Computed values

tetrapalladium sulfide (#114) by HSE → DOS near E<sub>F</sub> (about ±0.2 eV) 0.362 states/eV per atom
PbF<sub>3</sub> (#225) by vdW-DF → volume 25 Å³ per atom
Cr<sub>8</sub>NbTa<sub>3</sub> (#115) by r2SCAN+rVV10 → DOS near E<sub>F</sub> (about ±0.4 eV) 0.979 states/eV per atom
AlAu<sub>4</sub>Hf (#65) by GGA-PBEsol → longitudinal acoustic velocity (polycrystalline average) 3.820 km s⁻¹, aggregate shear-wave velocity V<sub>S</sub> 1.753 km s⁻¹, Debye temperature from elastic wave velocities 228.3 K
Cd2Mg3SSe4 (R3m) by MACE-MPA-0 (machine-learned potential) (remark: without LO-TO splitting) → highest optical phonon frequency at Γ 347 cm^-1
Zn<sub>4</sub>AgAu<sub>3</sub> (#166), +2.25% shear strain between [0001] and [11-20] by PET-OMat-S (machine-learned potential) → lowest zone-centre optic mode frequency (negative when imaginary) 30.45 cm^-1
BeS (P42/mnm), +3% biaxial strain in the (001) plane by GGA-PBEsol (remark: without LO-TO splitting) → highest optical phonon frequency at Γ 605 cm^-1
RhTi<sub>2</sub> (#139), -1% uniaxial strain along [001] by r²SCAN → lowest zone-centre optic mode frequency (negative when imaginary) 175.2 cm^-1
cadmium diarsenide (#98) by HSE → calculated band gap 0.9 eV [observed: band gap = 1.0 eV (approximate value, crystalline)]
TiAg<sub>2</sub>SeTe<sub>2</sub> (#36) by LDA → volume 27 Å³ per atom
Cd₅SSeTe₃ (R3m, rhombohedral) by r2SCAN+D3(BJ)-ATM → hole eff. mass (directional harmonic avg.) 0.237 m₀
ZrNbS3Te (P3m1) by PBEsol+DMFT → maximum dynamically screened moment of a d shell in the paramagnetic state 0.268 μB, maximum short-time (τ = 0) d-shell moment 1.696 μB, quasiparticle mass enhancement 1/Z 1.149
tantala (#59), at 20 GPa by r²SCAN → volume 13 Å³ per atom [observed: Ta2O5 (Pmmm) at ambient pressure: volume = 12.73 Å³/atom (diffraction)]
Sn4S2SeTe (R3m), on the lattice of Pb4S2SeTe by GGA-PBEsol → mean NN distance 2.919 angstrom, average nearest-neighbor distance at the 6-coordinate Sn site 3.050 angstrom
Fe<sub>2</sub>V (#139) by GGA-PBEsol (remark: doubtful) → ΔE<sub>f</sub> -0.1 eV atom⁻¹
In<sub>4</sub>Sr (#139) by PET-MAD-S 1.6 (machine-learned potential) → volume 29 Å³ per atom
β-zinc molybdate, +3% uniaxial strain along [001], other dimensions held by HSE06+BSE → binding energy of the lowest zero-momentum exciton 0.540 eV, energy of the first bright exciton 3.231 eV, refractive index n at 589 nm with electron-hole interaction 2.423
Ni<sub>2</sub>MgSi<sub>2</sub> (#139) by r²SCAN → ΔE<sub>f</sub> -0.4 eV atom⁻¹
VTaCN (#186) by HSE (remark: without LO-TO splitting) → highest optical phonon frequency at Γ 738 cm^-1
Al<sub>2</sub>NiPtTi<sub>2</sub> (#187) by LDA → volume 14 Å³ per atom
SnFeMn<sub>2</sub> (#216) by GGA-PBEsol (remark: doubtful) → Debye temperature from elastic wave velocities 425.8 K
Ag<sub>2</sub>BaP<sub>2</sub> (#139) by optB88-vdW → ΔE<sub>f</sub> -0.5 eV atom⁻¹
RhSbSe (#198) by r²SCAN → unit cell dimension a 6.224 angstrom, D<sub>calc</sub> 8.366 g/cm3, mean NN distance 2.579 angstrom [observed: a = 6.176 Å (pyrite type, 298 K, ordered), density = 8.56 g/cm³ (pyrite type, 298 K, ordered, X-ray density)]
LiSe8 (P-1) by GGA-PBEsol → DOS near E<sub>F</sub> (about ±0.2 eV) 0.235 states/eV per atom